DFT results

Calculations on Pb on the Au site in monoclinic BaAgAuS$_2$ (C2/m, No. 12) (1/6 substitution) with DFT (r2SCAN) yield an energy of substitution of 0.71 eV.
Calculations on the (001) surface of KICl2 (C2/c) (17.3 Å film) with DFT (PBEsol) yield a CBM depth below vacuum of 4.01 eV.
With DFT-LDA, we obtain for the (10$\bar{1}$1) surface of hexagonal Au$_3$Ag$_3$Ga (P6$_3$/m, No. 176) (7.6 Å thick layer) (remark: doubtful: it includes the strain energy of another functional's geometry) a surface energy σ of 1.38 J/m^2.
Calculations on Ti on the Mo site in rhombohedral molybdenum diboride (1/8 substitution) with DFT (PBEsol) yield an electronic DOS in a window of about ±0.4 eV centered on the Fermi energy of 0.285 states/eV per atom.
With PET-OMAD-S (machine-learned potential), we obtain for a neutral Au monovacancy in orthorhombic ZrAuInSn (Pmmm, No. 47) (pure-element reservoirs, 32-atom supercell) a formation energy E$_f$ of 1.07 eV.
With DFT-LDA, we obtain for In on the Sb site (site 2 of 3) in hexagonal Sb$_2$Te (P$\bar{3}$m1, No. 164) (1/24 substitution) (remark: doubtful: it includes the strain energy of another functional's geometry) an energy of substitution of -0.36 eV.
Calculations on Co (Fm-3m) with v2-sregTM yield an electronic DOS in a window of about ±0.4 eV centered on the Fermi energy of 0.933 states/eV per atom, a spin polarisation in the vicinity of the Fermi level of -69.60 % and a largest local magnetic moment (spin contribution) of 1.768 Bohr magnetons. In experiments on Co (cubic close-packed (fcc), nanocrystalline, Fm-3m), the ordered moment is 1.8 μB (film, 21.6 nm, for Co, 300 K, SQUID magnetometry).
Calculations on orthorhombic Ir$_3$Co$_4$ (Imm2, No. 44) with DFT (PBEsol) (remark: not the ground state) yield an electronic DOS in a window of about ±0.4 eV centered on the Fermi energy of 1.323 states/eV per atom, a spin polarisation in the vicinity of the Fermi level of -13.29 % and a largest local magnetic moment (spin contribution) of 1.575 Bohr magnetons.
With hybrid DFT (HSE06), we obtain for the (110) surface of monoclinic In$_2$Ti$_2$O$_7$ (C2/m, No. 12) (15.6 Å thick layer) a surface energy σ of 0.95 J/m^2.
Calculations on tetragonal Mg$_2$Sc$_3$Hf (P4/mmm, No. 123) with hybrid DFT (HSE06) yield an electronic DOS in a window of about ±0.4 eV centered on the Fermi energy of 0.726 states/eV per atom, a VRH shear modulus G of 38.88 GPa, a Young's modulus E in the Hill approximation of 95.41 GPa, an elastic modulus C$_{11}$ of 125.8 GPa, an elastic modulus C$_{12}$ of 5.26 GPa and an elastic modulus C$_{13}$ of 47.06 GPa.
Calculations on neutral interstitial In in monoclinic In$_6$P$_4$AsSb (C2, No. 5) (supercell size: 36 atoms) with DFT (r2SCAN) yield a max. displacement of host atoms of 0.308 Å.
Calculations on the (001) surface of orthorhombic Rh$_2$Sn (Pnma, No. 62) (16.0 Å thick layer) with hybrid DFT (HSE06) yield an electronic DOS in a window of about ±0.2 eV centered on the Fermi energy of 0.569 states/eV per atom.